DFT results

rutile cobaltous fluoride was studied in PBEsol, where its density equals 4.696 g/cc, its nearest-neighbor distance averaged over all atoms equals 1.993 Å, its a equals 4.652 Å, its c-axis lattice parameter equals 3.167 Å and its average Co-site bond length (6 nearest neighbors) equals 2.029 Å. In experiments on it, the density is 4.46 g/cm³ (298 K) and a = 4.7, c = 3.19 Å (rutile).
trigonal Pb3Ge2Sn (space group P3m1, #156) was studied in PBE, where its density equals 6.883 g/cc, its nearest-neighbor distance averaged over all atoms equals 2.811 Å, its a equals 4.603 Å, its c-axis lattice parameter equals 11.64 Å and its average Pb-site bond length (4 nearest neighbors) equals 2.908 Å.
LiNbO3 (space group Pm-3m) was studied in r²SCAN, where its density equals 4.040 g/cc, its nearest-neighbor distance averaged over all atoms equals 2.129 Å, its a equals 3.931 Å and its average Li-site bond length (12 nearest neighbors) equals 2.780 Å. In the lab, LiNbO3 (R3c) shows a density of 4700 kg/m³, or 4.7 g/cm³ (single crystal, trigonal 3m).
Within PBE, monoclinic WHfO4 (space group Pc, #7) is found to have a density of 10.11 g/cc, a nearest-neighbor distance averaged over all atoms of 1.994 Å, an a of 5.211 Å, a lattice parameter b of 4.930 Å, a c-axis lattice parameter of 5.519 Å and a β (conventional cell) of 99.00 deg.
Within PBE, fcc indium metal is found to have a density of 6.925 g/cc, a nearest-neighbor distance averaged over all atoms of 3.389 Å, an a of 4.793 Å and an average In-site bond length (12 nearest neighbors) of 3.389 Å. Measurements on In (tetragonal, I4/mmm) find a density of 7.29 g/cm³ (calculated from X-ray cell).
rhombohedral C3Si5 (space group R3m, #160) was studied in PBE, where its density equals 2.965 g/cc, its nearest-neighbor distance averaged over all atoms equals 1.939 Å, its a equals 3.133 Å, its c-axis lattice parameter equals 34.88 Å and its average C-site bond length (4 nearest neighbors) equals 1.868 Å.
monoclinic TiWIr2O8 (space group Pm, #6) was studied in PBE, where its density equals 9.252 g/cc, its nearest-neighbor distance averaged over all atoms equals 1.957 Å, its a equals 4.671 Å, its lattice parameter b equals 3.067 Å, its c-axis lattice parameter equals 9.325 Å and its β (conventional cell) equals 90.89 deg.
bcc wolfram ((001) biaxial strain, ε = +1%) was studied in PBEsol, where its density equals 19.20 g/cc, its nearest-neighbor distance averaged over all atoms equals 2.744 Å, its shortest center-to-vertex distance in the W coordination polyhedron equals 2.744 Å, its largest W–ligand distance in the first coordination shell equals 2.744 Å and its perpendicular strain ε⊥ along the (001) normal equals -0.850 %. Measurements on unstrained W (cubic, Im-3m) find a density of 19.3 g/cm³.
Within PBEsol, tetragonal CrWO6 (space group P4/mmm, #123) is found to have a density of 5.421 g/cc, a nearest-neighbor distance averaged over all atoms of 1.820 Å, an a of 5.220 Å, a c-axis lattice parameter of 3.729 Å and an average Cr-site bond length (6 nearest neighbors) of 1.817 Å.
Within PBE+D3(BJ), ZrHf2S4Se2 (space group P3m1) is found to have a density of 6.021 g/cc, a nearest-neighbor distance averaged over all atoms of 2.574 Å, an a of 3.650 Å, a c-axis lattice parameter of 17.55 Å and an average Hf-site bond length (6 nearest neighbors) of 2.577 Å.
B2 RuTi (space group Pm-3m, #221) was studied in PBE, where its density equals 8.457 g/cc, its nearest-neighbor distance averaged over all atoms equals 2.668 Å, its a equals 3.081 Å and its average Ti-site bond length (8 nearest neighbors) equals 2.668 Å. Experiment gives it a = 3.06 Å (CsCl type).
cubic TaGe (space group F-43m, #216) was studied in PBE, where its density equals 8.406 g/cc, its nearest-neighbor distance averaged over all atoms equals 2.534 Å, its a equals 5.852 Å and its average Ta-site bond length (4 nearest neighbors) equals 2.534 Å.
Within PBEsol, cubic NiFe (space group Pm-3m, #221) is found to have a density of 8.567 g/cc, a nearest-neighbor distance averaged over all atoms of 2.434 Å, an a of 2.811 Å and an average Ni-site bond length (8 nearest neighbors) of 2.434 Å. In the lab, NiFe (tetrataenite, P4/mmm) shows a density of 8.275 g/cm³ (calculated from cell).
Within PBEsol, tetragonal PtCoSi2 (space group P4mm, #99) is found to have a density of 10.14 g/cc, a nearest-neighbor distance averaged over all atoms of 2.338 Å, an a of 3.198 Å, a c-axis lattice parameter of 4.965 Å and an average Pt-site bond length (6 nearest neighbors) of 2.468 Å.
Within r²SCAN, cubic Ga2PdLi (space group Pm-3m, #221) is found to have a density of 7.210 g/cc, a nearest-neighbor distance averaged over all atoms of 2.656 Å and an a of 6.152 Å.
A15 Ta3Ge was studied in PBE, where its density equals 14.73 g/cc, its nearest-neighbor distance averaged over all atoms equals 2.665 Å, its a equals 5.177 Å and its average Ta-site bond length (14 nearest neighbors) equals 3.008 Å. Experimentally, Ta3Ge (Fe3P type, I-4) has a density of 14.83 g/cm³ (X-ray density, X-ray powder diffraction).
Within r²SCAN, tetragonal lead(II) titanate (space group P4mm, #99) (remark: doubtful) is found to have a density of 7.712 g/cc, a c-axis lattice parameter of 4.364 Å and a shortest interatomic distance involving Pb of 2.496 Å. When it is measured, the density is 7.82 g/cm³ (macedonite, tetragonal, natural mineral) and a = 3.899, c = 4.15 Å (298 K, diffraction).
Within r²SCAN, SiGeO4 (space group Pnc2) is found to have a density of 5.425 g/cc, a nearest-neighbor distance averaged over all atoms of 1.780 Å, an a of 4.639 Å, a lattice parameter b of 4.196 Å, a c-axis lattice parameter of 5.181 Å and an average Si-site bond length (6 nearest neighbors) of 1.802 Å.
tetragonal Na4BN2Cl (space group P4/mmm, #123) was studied in PBEsol, where its density equals 1.337 g/cc, its nearest-neighbor distance averaged over all atoms equals 2.066 Å, its a equals 4.792 Å, its c-axis lattice parameter equals 8.993 Å and its average Na-site bond length (2 nearest neighbors) equals 2.402 Å.
Within r²SCAN, RuIr2Si6 (space group P-3m1) is found to have a density of 7.958 g/cc, a nearest-neighbor distance averaged over all atoms of 2.441 Å, an a of 3.985 Å, a c-axis lattice parameter of 9.925 Å and an average Ir-site bond length (8 nearest neighbors) of 2.458 Å.
Within PBEsol, monoclinic Na3CsS2 (space group C2/m, #12) is found to have a density of 2.595 g/cc, a nearest-neighbor distance averaged over all atoms of 2.845 Å, an a of 16.50 Å, a lattice parameter b of 4.507 Å, a c-axis lattice parameter of 10.31 Å and a β (conventional cell) of 117.4 deg.
Within PBE, orthorhombic CoNaF3 (space group Cmcm, #63) is found to have a density of 3.914 g/cc, a nearest-neighbor distance averaged over all atoms of 2.109 Å, an a of 3.061 Å, a lattice parameter b of 10.30 Å, a c-axis lattice parameter of 7.474 Å and an average Co-site bond length (6 nearest neighbors) of 2.062 Å.
Within PBE, FePtNiGa (space group F-43m) is found to have a density of 11.69 g/cc, a nearest-neighbor distance averaged over all atoms of 2.596 Å, an a of 5.996 Å and an average Fe-site bond length (8 nearest neighbors) of 2.596 Å.
rhombohedral Hg5S4Se (space group R3m, #160) was studied in PBE, where its density equals 7.237 g/cc, its nearest-neighbor distance averaged over all atoms equals 2.606 Å, its a equals 4.280 Å, its c-axis lattice parameter equals 52.50 Å and its average Hg-site bond length (4 nearest neighbors) equals 2.623 Å.